Calculated properties

Q: What does AM05 give for a (110)-oriented surface of Sr-Ag compound SrAg$_{2}$ (No. 74) (10.3 Å film)?
A: The work function φ is 2.65 eV.

Q: What does PBE give for a D019 Ti$_{3}$In(0001) slab (No. 194) (9.5 Å film)?
A: The electronic density of states near the Fermi level (within about 0.2 eV) is 1.678 states/eV per atom.

Q: What does PBEsol give for the (010) surface of AlCu (P21/m) (5.4 Å film)?
A: The average nearest-neighbour interatomic distance is 2.422 Å, the film thickness (nucleus to nucleus) is 4.266 Å and the minimum distance between any two atoms is 2.378 Å.

Q: What does MACE-MPA-0+D3(BJ) (machine-learned potential) give for MoSTe (No. 8)?
A: The V/N is 21.6 Å3/atom.

Q: What does PBEsol give for a (100)-oriented surface of Ba-Mg-Pb compound BaMg$_{2}$Pb$_{2}$ (No. 129) (9.9 Å film)?
A: The surface energy per unit area is 0.64 J/m^2.

Task: estimate the PBEsol result for substitutional Sb on the Ge site in ordered NiGe$_{0.25}$Si$_{0.75}$ (No. 146) (1 in 4).
Answer: cell parameter a 6.385 Å, c-axis lattice parameter 8.031 Å, average of the 7 shortest interatomic distances from the doping site 2.561 Å and atomic volume change ΔΩ/Ω$_{0}$ 2.486 %

Task: estimate the rVV10 result for a 2D sheet of tin lead oxide SnPb$_{3}$O$_{4}$ (No. 107) (1 layer) (remark: doubtful).
Answer: CBM depth below vacuum 2.15 eV

Q: What does PBEsol give for Nb substituting for W in WTiSiGe (Pmm2) (1 in 8)?
A: The substitution energy E$_{sub}$ is -0.67 eV.

Q: What does r2SCAN give for substitutional Mg on the Ga site in gallium aluminum arsenide GaAl$_{2}$As$_{3}$ (No. 156) (1 in 4)?
A: The cell parameter a is 4.020 Å, the c-axis lattice parameter is 9.916 Å, the average of the 4 shortest interatomic distances from the doping site is 2.560 Å and the atomic volume change ΔΩ/Ω$_{0}$ is 1.295 %.

Q: What does PBE give for the (100) surface of SnGeO4 (Cmmm) (6.5 Å film)?
A: The ionization potential is 8.12 eV.

Task: estimate the WC result for a PdSeS(100) slab (No. 29) (5.8 Å film).
Answer: CBM depth below vacuum 4.73 eV

Task: estimate the PBEsol result for a neutral Cd interstitial in CdZnIn4O8 (F-43m) (28-atom cell).
Answer: maximum host-atom displacement 1.673 Å

Q: What does HSEsol give for Sb$_{2}$SeTe$_{2}$ (No. 160)?
A: The computed lowest direct bandgap is 0.284 eV.
In the lab, Sb2SeTe2 (alloy, R-3m) shows a band gap of 0.42 eV (98 K, FTIR).

Q: What does PBEsol give for a SnGe$_{2}$SeTe$_{2}$(11$\bar{2}$0) slab (No. 156) (4.2 Å film)?
A: The CBM depth below vacuum is 3.95 eV.

Q: What does r2SCAN give for a (100)-oriented surface of lanthanum scandium aluminum oxide LaScAl$_{2}$O$_{6}$ (No. 44) (8.0 Å film)?
A: The ionization potential is 6.47 eV.

Task: estimate the PBE result for substitutional S on the C site (next to 3 Nb and 2 Ta) in ordered Ta$_{0.5}$Nb$_{0.5}$C (No. 187) (1 in 16).
Answer: substitution energy E$_{sub}$ 1.26 eV